Computed values

Task: estimate the r²SCAN+U+rVV10 shifted to the HSE06 gap result for beta-titanium trichloride.
Answer: n_∞ 1.95, high-frequency dielectric constant ε_∞ 3.81, refractive index n (λ = 589 nm) 2.02, zero-frequency electronic birefringence Δn(0) 0.202, refractive-index anisotropy at 589 nm 0.245 and direct optical absorption onset E_onset at 1 μm⁻¹ 4.01 eV
Measurements on TiCl3 (P63/mcm) find a refractive index of 1.85 (at 700 nm, optical interference during film growth).

Q: What does r²SCAN shifted to the HSE06 gap give for Sr3ScRhO6 (space group R-3c)?
A: The n_∞ is 2.05, the high-frequency dielectric constant ε_∞ is 4.19, the refractive index n (λ = 589 nm) is 2.09, the zero-frequency electronic birefringence Δn(0) is 0.148, the refractive-index anisotropy at 589 nm is 0.167 and the ν_d is 31.

Task: estimate the r²SCAN shifted to the HSE06 gap result for Na2LaSmS4 (space group P2/m).
Answer: n_∞ 2.22, high-frequency dielectric constant ε_∞ 4.95, refractive index n (λ = 589 nm) 2.34, zero-frequency electronic birefringence Δn(0) 0.122, refractive-index anisotropy at 589 nm 0.149 and ν_d 14

Q: What does r²SCAN shifted to the HSE06 gap give for Ba3(BO3)(PO4) (space group P63mc)?
A: The n_∞ is 1.71, the high-frequency dielectric constant ε_∞ is 2.93, the refractive index n (λ = 589 nm) is 1.73, the zero-frequency electronic birefringence Δn(0) is 0.015, the refractive-index anisotropy at 589 nm is 0.016 and the ν_d is 59.